DFT results

| Crystal | Space group | Case | Method | Remark | Result | observed |
|---|---|---|---|---|---|---|
| hexagonal Pd2Ge | P-62m | - | LDA | - | volume 14.3 Å^3/atom | - |
| chalcostibite copper antimony disulphide | - | - | PBEsol | - | volume 20.0 Å^3/atom | volume = 20.69 Å³/atom (diffraction) |
| chalcopyrite silver gallium diselenide | - | - | B3LYP | - | rigidity modulus μ of the isotropic aggregate 19.7 GPa; Young's modulus (isotropic average) 52.0 GPa; Poisson coefficient ν in the isotropic approximation 0.317; c11 66.8 GPa; c12 38.1 GPa; c13 39.2 GPa | C11 = 80.1 GPa (inelastic neutron scattering), C12 = 51.6 GPa (inelastic neutron scattering), C13 = 52.6 GPa (inelastic neutron scattering) |
| rock-salt EuTe | Fm-3m | - | r2SCANh | - | volume 36.1 Å^3/atom | volume = 35.68 Å³/atom (diffraction) |
| B2 RhGd | - | - | BEEF-vdW, with its ensemble's spread | - | formation energy from the elements -0.81 eV/atom | formation enthalpy = -140 kJ/mol (give or take 0.022, by direct synthesis calorimetry) |
| InI | Cmcm | on the r2SCAN+rVV10 structure | QSGW | - | calculated energy gap 2.19 eV | - |
| Pb2RbBr5 | I4/mcm | - | vdW-DF-cx | - | formation energy from the elements -1.17 eV/atom | - |
| L12 PtFe3 | Pm-3m | - | revPBE+D3 | - | spin contribution to the Fe magnetic moment 2.69 Bohr magnetons; spin contribution to the Pt magnetic moment 0.39 Bohr magnetons | ordered moment = 2.7 μB (ordered fcc, for Fe), ordered moment = 0.5 μB (Cu3Au type, for Pt, 4.2 K, atomically ordered) |
| ThOSe | P4/nmm | - | B3LYP | - | calculated energy gap 2.25 eV | band gap = 1.65 eV (single crystal, single-crystal optical absorption) |
| γ-Ni31Si12 | - | - | HSEsol | - | net spin moment 0.00 μB/atom | - |
| CrB-type nickel monoboride | - | - | r2SCAN+D4 | - | unit cell dimension a 2.903 Å; cell parameter along the b axis 7.289 Å; lattice constant c 2.955 Å | a = 2.93 Å (oC8, on the paper's own axes) |
| LaVO4 | P21/c | on the r2SCAN structure | CAM-B3LYP | - | calculated minimum direct band gap 8.49 eV | - |
| Sn5Ba | P6/mmm | - | r²SCAN | - | cohesion energy 3.29 eV/atom | - |
| Gd2Ba3P4S16 | Pbcn | - | rVV10 | - | spin contribution to the Gd magnetic moment 6.89 Bohr magnetons | - |
| rock-salt rubidium bromide | - | - | LDA | - | longitudinal velocity of sound 2.81 km s⁻¹; transverse sound velocity vt 1.48 km s⁻¹; Debye temp. 136 K | longitudinal speed of sound = 2.58 km/s (298 K), transverse speed of sound = 1.37 km/s (B1, polycrystal), Debye temperature = 136.3 K (NaCl structure, from elastic constants, near 0 K) |
| Laves phase Bi2Cs | Fd-3m | - | revPBE+D3 | - | longitudinal velocity of sound 2.38 km s⁻¹; transverse sound velocity vt 1.24 km s⁻¹; Debye temp. 123 K | Debye temperature = 123 K (single crystal, calorimetric, low-temperature specific heat) |
| carbon | Fd-3m | - | r²SCAN | of the electrons alone, at long wavelengths | RI 2.40; birefringence 0.000 | refractive index = 2.41 (diamond, red light); C (graphite, P63/mmc): size of the birefringence = 0.5 (single crystal) |
| HgCr2Se4 | Fd-3m | - | vdW-DF2 | - | volume 25.3 Å^3/atom | - |
| CdCl2-type NiCl2 | R-3m | - | AM05 | it relaxed far from the starting structure | volume 31.2 Å^3/atom | volume = 20.31 Å³/atom (diffraction) |
| CrNaSi2O6 pyroxene | - | - | HSEsol | - | calculated minimum direct band gap 4.93 eV | - |
| spinel zinc chromite | - | - | BEEF-vdW | - | spin contribution to the Cr magnetic moment 2.41 Bohr magnetons | - |
| wolframite-type magnesium molybdate | P2/c | - | BLYP | - | high-frequency dielectric constant 4.71 | - |
| rutile magnesium difluoride | - | - | PBE0 | without LO-TO splitting | top zone-centre optical mode 511 1/cm | highest zone-centre phonon = 515 cm⁻¹ (polarized Raman scattering at room temperature) |
| B2 RhY | - | - | revTPSS | - | unit cell dimension a 3.398 Å | a = 3.409 Å |